formula	symmetry	method	cell volume per atom [A^3/atom]	experiment
TiSe	P-6m2	SevenNet-l3i5 (machine-learned potential)	17.6	TiSe (P63/mmc): volume = 17.06 Å³/atom (diffraction)
tetragonal vanadium disulfide (VS2)	No. 136	r²SCAN	17.3	-
orthorhombic MoCu3RuNi3	No. 25	r²SCAN+rVV10	11.9	-
triclinic AgAu3C4N4S4	No. 1	HSE06	23.0	-
orthorhombic titanium arsenide (TiAs)	No. 63	r²SCAN	17.3	-
orthorhombic MgAlGaGeN4	No. 46	LDA	11.1	-
orthorhombic W2Mo2RuRhCo10	No. 44	PET-OMat-S (machine-learned potential)	12.0	-
Al2Se3	Imm2	r²SCAN	25.3	Al2Se3 (Cc): volume = 24.63 Å³/atom (diffraction)